Computed values

crystal	symmetry	case	experiment	method	remark	result
MgCdO2	R3m	at 4 GPa	-	HSE06	-	computed band gap 2.21 eV
monoclinic GeN₃Cl	P2₁/m	in the PbN₃Cl lattice	-	PBEsol	-	mean distance to the nearest neighbour 1.636 Å; mean distance from the Ge site to its 9 nearest neighbours 2.850 Å
open-framework silicon (Si24)	-	+1.6% uniaxial deformation along [010]	-	HSE06	-	longest distance from Si to its first shell of neighbours 2.392 Å; mean transverse strain -0.321 %
orthorhombic cobalt diboride	Pmmn	-	-	HSE06	without LO-TO splitting	top optical phonon 783 cm⁻¹
rhombohedral Hg₄Se₃Te	R3m	(112̄0) biaxial strain, ε = +1.2%	-	PET-MAD-S 1.6 (machine-learned potential)	-	lowest optical phonon at the zone centre (negative if imaginary) 17.64 cm⁻¹
trigonal TiZr₃S₅Se₃	P3m1	-	-	r2SCAN+rVV10	doubtful: the gap is so narrow that the bands may be inverted	hole mass (harmonic mean over directions) 0.267 m_e
Cu3AlS4	I-42m	-	-	r²SCAN	-	resistivity from phonons at 300 K (in the basal plane) 38.78 μΩ cm; resistivity from phonons at 300 K (along c) 39.03 μΩ cm; electron-phonon coupling constant λ 0.428; electrons' mean free path at 300 K 4.981 nm
orthorhombic TaNb₃V₄Al₄	Pmm2	(001) biaxial strain, ε = +1%	-	HSE06	-	density of states within about 0.4 eV of the Fermi level 0.602 states/eV per atom; energy relative to the unstrained cell 3.169 meV/atom; mean in-plane stress, positive in tension 3.076 GPa
Cr2Mn	Cmcm	-	-	MEAM (force field)	without LO-TO splitting	top optical phonon 246 cm⁻¹
cubic La₃Ge	Pm3̄m	-	-	PBEsol	-	Drude plasma energy (mean over directions) 4.756 eV; resistivity times mean free path, ρλ (mean over directions) 9.547 10⁻¹⁶ Ω m²; Poisson's ratio (Hill average) 0.270; longitudinal speed of sound in a polycrystal 3.473 km/s; transverse speed of sound in a polycrystal 1.949 km/s; elastic Debye temperature 213.6 K
MgAl2HfO6	R3	-	-	MVS	-	mean electron mass 0.87 electron masses
NaPbIrH6	P3m1	-	-	PBEsol	without LO-TO splitting	top optical phonon 2018 cm⁻¹
Hf2Sn	I4/mmm	-	-	HISS	without LO-TO splitting	top optical phonon 170 cm⁻¹
K2ScCl5	P4/mmm	-	-	r²SCAN	doubtful	hole mass (harmonic mean over directions) 1.501 m_e
triclinic SiAsS	P1̄	+1.2% uniaxial deformation along [100]	-	rVV10	-	lowest optical phonon at the zone centre (negative if imaginary) 101.9 cm⁻¹
monoclinic AgInTe₂O₈	C2/m	(001) biaxial strain, ε∥ = +3%, ε⊥ = 0	-	HSE06	-	mean distance to the nearest neighbour 1.872 Å; shortest distance from Te to its first shell of neighbours 1.791 Å; longest distance from Te to its first shell of neighbours 1.827 Å
Ba2LuSbO6	R-3m	on the lattice of Ba2LuBiO6	-	PBEsol	-	computed band gap 3.00 eV
Cs2AlH5	P4/mmm	-	-	SevenNet-0 (machine-learned potential)	-	lowest optical phonon at the zone centre (negative if imaginary) -395.8 cm⁻¹
tetragonal NaPtAgGe₂	I4̄m2	-	-	PBEsol+U	-	volume 19.3 Å³ per atom
monoclinic RbCN	-	-	-	PBEsol	-	volume 26.0 Å³ per atom
orthorhombic SrAuSi₃	Fmm2	-	-	PET-OMat-S (machine-learned potential)	-	highest zone-centre vibration of the computed cell 344.7 cm⁻¹
CsAcSeTe	R3m	-	-	optB88-vdW	-	energy of formation -1.74 eV per atom
Ti2Ir	I4/mmm	-	-	HSE06	-	volume 15.1 Å³ per atom
MgCd2S3	Immm	+3% shear strain between [010] and [001]	-	TASK	-	computed band gap 1.86 eV
Cu2TiTe3	Imm2	-	Cu2TiTe3 (C2/m): volume = 22.98 Å³/atom (diffraction)	r²SCAN	-	volume 27.2 Å³ per atom
monoclinic Ca₃Ga₂As₄	C2/c	-	-	PBEsol	-	volume 23.7 Å³ per atom
Cs2SnBr3ClI2	Fmm2	-	-	PBEsol	-	highest zone-centre vibration of the computed cell 260.4 cm⁻¹; energy of mixing from Cs2SnBr4I2 and Cs2SnCl4I2 in the I4/mmm structure 1.475 meV/atom
rhombohedral Li₄CaN₂	R3̄m	-	-	PET-OMat-S (machine-learned potential)	without LO-TO splitting	top optical phonon 526 cm⁻¹
rhombohedral Ca₂Mg₃Au	R3̄m	-	-	SevenNet-l3i5 (machine-learned potential)	-	volume 25.4 Å³ per atom
LaBiO4	I41/a	-	-	LDA	-	mean electron mass 0.41 electron masses
cubic V₇Ge	Pm3̄	-	-	MACE-MPA-0 (machine-learned potential)	-	volume 13.3 Å³ per atom
monoclinic In₃GaP₃As	Pm	(001) biaxial strain, ε = -1.5%	-	PET-OMAD-S+D3(BJ) (machine-learned potential)	-	volume 23.5 Å³ per atom